Si3GeSn2 (Imm2), +1.5% uniaxial strain along [010] by PBEsol => calculated VBM–CBM gap 0.0 eV
InAuI₄ (P-3m1) by PBE+D3(BJ) => calculated VBM–CBM gap 0.0 eV
Ti7NbC4 (R3m), +1.2% biaxial strain in the (10-10) plane by PBE => calculated VBM–CBM gap 0.0 eV
SnPbTe₂ (P4/mmm), +1.5% [100] uniaxial strain, lateral dimensions fixed by r2SCAN => calculated VBM–CBM gap 0.0 eV
Ti₂N₂O (Cmc2₁), under uniaxial strain of -4.5% in the [100] direction by PBE => calculated VBM–CBM gap 2.0 eV
Al₂In₄N₅P (P3m1), in the unit cell of Ga₄Al₂N₅P by HSEsol => calculated VBM–CBM gap 0.0 eV
Ni2In-type CaH₂ (P6₃/mmc) by r2SCAN => calculated VBM–CBM gap 1.1 eV
Ge₂CO₆ (C2), in the unit cell of Si₂CO₆ by r2SCAN => calculated VBM–CBM gap 4.3 eV
Y2O3 (R-3c), +1.5% biaxial strain in the (0001) plane by HSE06@PBE => calculated VBM–CBM gap 5.9 eV [experiment: unstrained Y2O3 (cubic bixbyite, Ia-3): optical gap = 5.71 eV (powder, diffuse reflectance)]
Ti₂ZrHfN₄ (Cmmm), under biaxial strain of +1.5% in the (001) plane by r2SCAN => calculated VBM–CBM gap 0.0 eV
h-BN (P63/mmc), -1.6% uniaxial strain along [11-20] by rev-vdW-DF2 => calculated VBM–CBM gap 3.5 eV [experiment: unstrained BN (h-BN, P63/mmc): band gap = 5.9 eV (approximate)]
Pd₄Pt₂GeSi₂ (Amm2) by PBE => calculated VBM–CBM gap 0.0 eV
Ti₂NbHfO₈ (Cmm2), shear strain of +3% between the [100] and [001] directions by WC => calculated VBM–CBM gap 0.0 eV
Li2MnCl4 (Fmmm), +3% biaxial strain in the (001) plane by LDA => calculated VBM–CBM gap 2.0 eV
SnGeSi₆ (Cm), under biaxial strain of -0.8% in the (010) plane by GFN1-xTB (tight binding) (remark: doubtful: the gap is so narrow that the bands may be crossed or inverted) => calculated VBM–CBM gap 0.1 eV
Ca₂SbTaO₆ (I4/m), pressure: 2 GPa by HSE03 => calculated VBM–CBM gap 2.4 eV
LiCs₂SbI₆ (Fm-3m), (001)-plane biaxial strain: +1.5%, cell clamped out of plane by HSE06@PBE => calculated VBM–CBM gap 2.2 eV
ZnCdBr₄, free-standing 2D crystal by HSE06 => calculated VBM–CBM gap 4.7 eV
α-cristobalite SiO₂, pressure: 4 GPa by revPBE+D3 => calculated VBM–CBM gap 5.9 eV [experiment: SiO2 (quartz, P3121) at ambient pressure: band gap = 9.0 eV (approximate)]
TaVO5 (Pm) by PBE => calculated VBM–CBM gap 0.7 eV
GeBi₄Te₇ (P-3m1) by GLLB-SC => calculated VBM–CBM gap 0.8 eV [experiment: band gap = 0.22 eV (0 K, intrinsic conductivity against temperature)]
rock-salt NaF (Fm-3m), under biaxial strain of +1% in the (111) plane by PBE => calculated VBM–CBM gap 6.0 eV [experiment: unstrained NaF (NaCl structure, Fm-3m): band gap = 11.6 eV]
Ag₆GeMoS₈ (Pm) by PBEsol => calculated VBM–CBM gap 0.5 eV
Al₄N₃P (P-6m2) by HSE06 => calculated VBM–CBM gap 1.2 eV
Al2PAs (P-4m2) by GW (G0W0@LDA) => calculated VBM–CBM gap 1.9 eV
B₆P (R-3m), pressure: 3 GPa by HSE06@PBE => calculated VBM–CBM gap 3.2 eV [experiment: B6P (boron carbide type, R-3m) at ambient pressure: band gap = 3.3 eV (300 K, indirect, E perpendicular to c, optical absorption)]
Ni₄CoSi₁₀ (I4/m) by LAK => calculated VBM–CBM gap 0.0 eV
PbGeO2 (P4/nmm), on the lattice of SnGeO2 by HSE03 => calculated VBM–CBM gap 1.5 eV
orthorhombic CaCl₂ (Pnnm) by PBEsol => calculated VBM–CBM gap 5.4 eV [experiment: band gap = 10.5 eV (single crystal, XPS and quantum yield)]
Li2TaNbO6 (R3), +3.6% biaxial strain in the (0001) plane by HSE06@PBE => calculated VBM–CBM gap 5.3 eV
Ni₂Sc₂N₃Cl₃ (P-6m2) by HSEsol => calculated VBM–CBM gap 0.0 eV
NbSe₂ (P6₃/mmc), pressure: 3 GPa by r2SCAN+rVV10 => calculated VBM–CBM gap 0.0 eV [experiment: NbSe2 (P63/mmc) at ambient pressure: band gap = 0 eV (a metal, no gap)]